Computed values

At the the study of a defect (r2SCAN, against HSE06's band edges) level, Ca on La's site in Ba3La4O9 (R3) shows a formation energy of the dopant with the Fermi level at midgap of -0.41 eV.
According to r2SCAN+rVV10, ScGeSe3 (R-3) has a mean atomic volume of 24.8 Å³ per atom.
According to r2SCAN, against HSE06's band edges, interstitial H in AgCuHgSnS4 (I-4) has a formation energy of H_i⁺ at the VBM of 0.55 eV.
According to r²SCAN, the LuMoP3O12(0001) surface (R-3) has a γ_surf of 0.60 J/m2.
At the r²SCAN level, the IrTaGe(101) surface (Pnma) shows a γ_surf of 2.14 J/m2.
At the r²SCAN level, Pa3Y2TlO12 (P-3m1) shows a heat of formation of -3.53 eV atom⁻¹.
According to HSE06, SbS2 (C2/m) has a calculated smallest direct band-gap energy E_g,dir of 2.12 eV and a calculated SOC-corrected band gap of 1.71 eV.
At the r2SCAN+rVV10 level, GaKGeSe4 (I-4) shows a heat of formation of -0.72 eV atom⁻¹.
At the HSE06 level, ordered Mg0.5Cd0.5Se (P-4m2) shows a calculated E_g of 2.50 eV.
According to r2SCAN+rVV10, Y5GaTe4 (R-3m) has a G of 29 GPa and a tensile modulus of 76 GPa.
According to DD-RSH-CAM with spin-orbit coupling, AlCuTeS (Pmc21) has a calculated lowest direct band-to-band transition energy minus band gap in DD-RSH-CAM of 0.00 eV.
At the HSE06 level, AgSbSeS (Pnma) shows a calculated smallest direct band-gap energy E_g,dir of 1.88 eV.
At the derived from a search for surface states (r2SCAN) level, Hf3Ga4O12 (C2/m) (remark: may differ on a face or cut of like energy) shows a semi-local surface gap normalised to the bulk value, E_g,surf/E_g,bulk of 79 %.
According to r²SCAN, PbAg4BaGe2S8 (C2) has a calculated E_g of 1.10 eV.
According to r²SCAN, Zn3Y (Pnma) has a mean atomic volume of 18.0 Å³ per atom. In experiments on Zn3Y (Pnma), the volume is 18.62 Å³/atom (diffraction).
According to r²SCAN, the Sc3HfSiO16As3(210) surface (P-4m2) has a γ_surf of 1.01 J/m2.
At the r2SCAN+rVV10 level, HgAg2SiO4 (Fmm2) shows a total magnetic moment per atom of 0.00 μ_B/atom.
At the r²SCAN level, Al2CaO4 (P21/m) shows a calculated E_g of 5.32 eV.
According to r²SCAN, Rb2Mg7Mo12O32 (P3m1) has a bulk modulus of 136 GPa.
At the r²SCAN level, full-Heusler SnTiPd2 shows a heat of formation of -0.61 eV atom⁻¹.
At the r²SCAN level, GaN (P42/mnm) shows a mean atomic volume of 11.9 Å³ per atom. As measured, GaN (P63mc) has a volume of 11.52 Å³/atom (diffraction).
According to HSE06, Nb2AlLi7O10 (P-1) has a calculated smallest direct band-gap energy E_g,dir of 5.76 eV and a calculated SOC-corrected band gap of 5.60 eV.
At the PBEsol level, GaNiCoGe2 (P3m1) shows a bulk modulus of 145 GPa.
At the HSE06 level, Ga6Ca4O13 (I-43m) shows a mean atomic volume of 15.8 Å³ per atom.